Computed values

| Formula | Symmetry | Case | observed | Functional | Remark | Result |
|---|---|---|---|---|---|---|
| ordered Sb$_2$Se$_{0.5}$Te$_{2.5}$ | - | 2D sheet | - | r²SCAN | - | electron affinity (EA) 4.35 eV |
| α-VNaO$_3$ | - | - | a = 10.543, b = 9.458, c = 5.876 Å (powder XRD, on the paper's own axes), density 2.91 g/cm³ (α, monoclinic, single crystal, directly measured) | PBEsol | - | length of lattice vector a 10.62 Å; b-axis length 9.518 Å; c lattice constant 5.884 Å; D$_{calc}$ 2.893 g/cc; average nearest-neighbor distance 1.810 Å; angle between the a and c axes of the conventional cell 109.8 deg |
| (010) orthorhombic Ir$_2$MoZrSi$_2$ surface | Pmc2$_1$ | thickness t = 7.2 Å | - | r2SCAN+rVV10 | - | calculated band gap 0.00 eV |
| Mo4S3Te5 | Cm | As substituting for S (site 3 of 3), 8.33% As | - | LDA | doubtful | calculated maximum gap around the Fermi energy 0.536 eV |
| (001) cubic InAs surface | Pa-3 | thickness t = 11.1 Å | bulk InAs (F-43m): band gap 0.35 eV (298 K) | r2SCAN+D4 | - | calculated minimum direct band gap 0.617 eV |
| Cr2GaC MAX phase | P63/mmc | (10-10) surface, 9.8 Å film | - | r²SCAN | doubtful | work function Φ 4.21 eV |
| tetragonal Cu$_3$Pd | P4/mmm | point defect $\mathrm{Au_{Pd}}$, biaxial ε$_∥$ = -2% on (001), 25% Au | - | PBEsol | - | N(E) within ~0.4 eV of E$_F$ 0.304 states/eV per atom |
| SnO$_2$ | - | thin film exposing the (001) face, ~8 Å thick | - | HSE06+D3(BJ) | - | calculated minimum direct band gap 2.123 eV |
| hexagonal ordered InSe$_{0.5}$S$_{0.5}$ | P6$_3$mc | 2D sheet, 3L | - | HSE06@PBE | doubtful | electron affinity (EA) 4.79 eV |
| tetragonal InTlTe$_2$ | I4/mcm | - | volume 32.28 Å³/atom (diffraction) | PET-OMat-S (machine-learned potential) | - | mean atomic volume 34.9 A^3/atom |
| (100) tetragonal AlSb surface | I-4m2 | thickness t = 10.9 Å | - | LDA | doubtful: it includes the strain energy of another functional's geometry | surface formation energy 0.59 J m-2 |
| (010) monoclinic ordered Hf$_{0.5}$Zr$_{0.5}$O$_2$ surface | P2$_1$/m | thickness t = 7.1 Å | - | HSE06@PBE | - | electron affinity (EA) 1.43 eV |